DFT results

Q: What does DFT-PBE give for Sn3GeSi2 (P3m1)?
A: The K0 is 52 GPa.

Measurements on Fe1 Pd3 (atomically ordered cubic (Cu3Au type), Pm-3m) find a bulk modulus of 183 GPa (high-pressure powder neutron diffraction).
Task: estimate the EAM (force field) result for Fe1 Pd3 (#221) (fixed Co3Fe cell).
Answer: K0 473 GPa